Computed values

With GGA-PBEsol, we obtain for Mg2GeO4 (Imma) (remark: without LO-TO splitting) an ω_max(Γ) of 773 cm⁻¹. In experiments on Mg2GeO4 (Fd-3m), the highest zone-centre phonon is 777 cm⁻¹ (powder, Raman).

With GGA-PBEsol, we obtain for Ti2Pt (#139) a lowest Γ-point phonon frequency excluding acoustic modes (imaginary reported as negative) of 147.3 cm⁻¹.

With EAM (force field), we obtain for CoPt4Ni (#123) (+2.25% uniaxial strain along [100], other dimensions held) (remark: without LO-TO splitting) an ω_max(Γ) of 228 cm⁻¹.

Calculations on Mg3La3AlGa2Si3 (#5) with r²SCAN (remark: without LO-TO splitting) yield an ω_max(Γ) of 349 cm⁻¹.

With PET-MAD-S 1.6 (machine-learned potential), we obtain for TaNb3V4Al4 (#25) a lowest Γ-point phonon frequency excluding acoustic modes (imaginary reported as negative) of 86.43 cm⁻¹.

Calculations on Sn5Pb2Si3 (#160) with HSE yield a theoretical bandgap energy of 0.00 eV.

Calculations on ScMg2 (Cmcm) with HSE yield a lowest Γ-point phonon frequency excluding acoustic modes (imaginary reported as negative) of 121.3 cm⁻¹.

Calculations on orthorhombic CsPbBr3 (+1.6% uniaxial strain along [001]) with GGA-PBEsol yield a strain energy per atom of 0.488 meV per atom and a σ_uniaxial (tensile > 0) of 0.262 GPa.

With mBEEF, we obtain for NbV2SiC4 (#156) a formation energy of 0.06 eV per atom.

Calculations on AgRu2 (#194) with r²SCAN yield a formation energy of 0.31 eV per atom.

With PBE0, we obtain for K2SnCl2I4 (#12) a theoretical smallest direct gap of 2.428 eV.

Calculations on In2Sb2TeSe5 (#6) with BEEF-vdW (remark: doubtful: the reference from which the result counts may be unsound) yield a mixing enthalpy with respect to R3m InSbTe3 and R3m InSbSe3 of 15.50 meV per atom.

Calculations on Cs2PtF2Br2 (#25) with r²SCAN yield a lowest Γ-point phonon frequency excluding acoustic modes (imaginary reported as negative) of 47.66 cm⁻¹, a relative permittivity ε_r (electronic contribution, averaged over directions) of 2.678 and a n_∞ (orientational average) of 1.637.

Calculations on TaV3Mo4 (#47) with MS0 yield a DOS near E_F (about ±0.2 eV) of 0.677 states/eV per atom.

With r²SCAN, we obtain for hcp Rh (#194) a bulk modulus B of 281 GPa. In experiments on Rh (Fm-3m), the bulk modulus is 266.5 GPa (300 K).

With PET-OMat-S (machine-learned potential), we obtain for SnPb3S8 (#148) (remark: doubtful: the cell and its end members may not have kept one structure) a mixing enthalpy with respect to Pa-3 PbS2 and Pa-3 SnS2 of 0.280 meV per atom.